DFT results

CrTi$_2$HfC$_2$N$_2$ (Cm), Cm-ordered, unlike-pair fraction 29% by r2SCAN meta-GGA → formation energy per atom -1.24 eV/atom
Rb2TlScCl6 (P4/mmm) by r2SCAN meta-GGA → formation energy per atom -1.94 eV/atom
InMn$_2$Rh$_3$ (P4/mmm) by DFT-LDA → computed VBM–CBM gap 0.00 eV
Ba$_3$MgTa$_2$O$_9$ (P$\bar{3}$m1), at 9 GPa by DFT (PBEsol) (remark: doubtful) → hole eff. mass (directional harmonic avg.) 1.213 m₀
Pb$_5$HgS$_3$Te$_3$ (P3m1) by SevenNet-l3i5 (machine-learned potential) → formation energy per atom -0.38 eV/atom
LaRu2Si (Cmcm) by OFR2 → DOS within ~0.2 eV of E$_F$ 0.630 states/eV per atom
Na4Au2I5Cl (C2/m) by SevenNet-l3i5 (machine-learned potential) → lowest zone-centre optic mode frequency (negative when imaginary) -53.22 cm^-1
CoNi$_2$Si$_4$ (R$\bar{3}$m) by r2SCAN meta-GGA → compression modulus 176 GPa
Ag$_5$Si (P$\bar{6}$2m) by r2SCAN meta-GGA → atomic volume 16.8 A^3/atom
U2NiZnSn2 (P-6m2), +3% biaxial strain in the (0001) plane by DFT (PBEsol) → atomic volume 19.8 A^3/atom
NiHf (P31m) by DFT-LDA (remark: doubtful: it includes the strain energy of another functional's geometry) → formation energy per atom -0.42 eV/atom; vs measured: NiHf (Cmcm): formation enthalpy -96.7 kJ/mol (by direct synthesis calorimetry)
Mn$_2$Rh$_3$Sb (P$\bar{3}$m1), +3% biaxial strain parallel to (0001), zero out-of-plane strain by r2SCAN meta-GGA → computed VBM–CBM gap 0.00 eV
CuAg$_5$Sn$_2$ (Pm), [001] axis strained uniaxially by -1% by r2SCAN meta-GGA → maximum distance from Ag to its first-shell neighbors 3.054 Å
TlLiHgTe$_2$ (I$\bar{4}$m2) by r2SCAN meta-GGA → hole eff. mass (directional harmonic avg.) 0.347 m₀, second-order elastic constant C$_{11}$ 49.59 GPa, second-order elastic constant C$_{12}$ 10.17 GPa, second-order elastic constant C$_{13}$ 15.65 GPa, second-order elastic constant C$_{33}$ 45.95 GPa
MnCoP (P4/nmm) by DFT (PBEsol) → crystallographic density D$_x$ 7.261 g/cm³, average nearest-neighbour interatomic distance 2.221 Å, a-axis length 3.410 Å, lattice constant c 5.698 Å, mean bond length between the Co site and its 8 nearest neighbours 2.308 Å
ZrCo$_3$Al$_2$ (P4/mmm) by HSE06 hybrid DFT → DOS within ~0.2 eV of E$_F$ 0.356 states/eV per atom